Crystal  Space group  Method  Calculated band gap [eV]  experiment
AgGaI₄  I4̄  HSE06 hybrid DFT  3.32  -
AlCu₂GaS₄  I4̄  HSE06 hybrid DFT  2.65  -
Cu16NbP15N32  I-4  HSE06 hybrid DFT  2.87  -
Rb6SeI4  R-3c  HSE06 hybrid DFT  2.53  -
NaBaScSi2O7  P21/m  HSE06 hybrid DFT  6.44  -
Cu₂In₂MgS₅  C222₁  HSE06 hybrid DFT  1.58  -
As₂CdSn₂  I4₁/amd  HSE06 with spin-orbit coupling  0.00  -
Ge₂InLa₂  P4/mbm  r2SCAN meta-GGA  0.00  -
O₁₁SrTa₄  P6₃22  HSE06 hybrid DFT  5.12  -
In3AsO7  C2221  HSE06 hybrid DFT  2.52  -
BiO₅VZn  P2₁/c  HSE06 hybrid DFT  4.32  -
SrPb3S4  R-3m  optB86b-vdW  0.93  -
RbAg2SbS4  P3221  DD-RSH-CAM with spin-orbit coupling  2.38  -
Fe₄ScY  F4̄3m  r2SCAN meta-GGA  0.00  -
Zn8TiSn15O40  Cm  HSEsol  3.08  -
Bi₇In₈LaO₂₄  P1  r2SCANh  4.14  -
As₂O₇Zn₂  C2/c  r2SCAN meta-GGA  2.82  -
Ba₄Bi₄Ti  P4̄3n  HSE06 hybrid DFT  1.36  -
Cd8Sn4Ge4BiP15  P1  r2SCANh  1.25  -
Ba₈Bi₈In₈IrO₄₈Sr₇  P1  DFT (PBEsol)  0.00  -
As₄O₁₅V₂  P2₁  an optimally tuned hybrid with spin-orbit coupling  4.96  -
Mg₂P₂Zn  P3m1  HSE06 hybrid DFT  1.60  -
CaBe15Se8S8  Fmm2  r2SCANh  3.43  -
CuGaMg₂S₄  I4̄2m  r2SCAN+rVV10  2.07  -
FeSi-type OsSi  P213  QSGW  0.78  band gap = 0.34 eV (direct)
CrTa₇  R3̄m  r2SCAN meta-GGA  0.00  -
Cu5Zn8  I-43m  DFT (PBEsol)  0.00  band gap = 0 eV (metallic, no gap)
PtSc6S4  Cmcm  HSE06 hybrid DFT  0.00  -
Cd4Te3Se  Pmm2  an optimally tuned hybrid with spin-orbit coupling  1.54  -
Cd₅SeTe₄  P3m1  DD-r2SCANH with spin-orbit coupling  1.19  Cd5SeTe4 (alloy, F-43m): band gap = 1.43 eV (photoluminescence)
KAgTeS3  P21/c  HSE06 hybrid DFT  2.73  KAgTeS3 (β): band gap = 2.4 eV
GePtTe  P2₁3  HSE06 hybrid DFT  0.53  -